First-principles data

Calculations on LiTlSrCl4 (space group P21/m) with r2SCAN+rVV10 shifted to the HSE06 gap yield a static refractive index n(0) of 1.80, an electronic dielectric constant of 3.25, an index of refraction at 589 nm of 1.84, a birefringence Δn at long wavelengths of 0.046, an optical birefringence at 589 nm of 0.048 and a V-number of 33.

Calculations on CdTmCsTe₃ (space group Cmcm) with r2SCAN+rVV10 yield a bulk modulus B0 of 23 GPa.

With DFT-r2SCAN, we obtain for IrAgO₄ (space group P1̄) a nearest-neighbour O–O distance of 1.41 angstrom, a shortest Ir–O distance of 1.82 angstrom and a shortest Ag–O distance of 2.21 angstrom.

Calculations on scheelite-type erbium orthovanadate with DFT-r2SCAN yield a bulk modulus B0 of 166 GPa. In experiments on ErVO4 (I41/a), the bulk modulus is 158 GPa (high-pressure powder XRD in methanol-ethanol).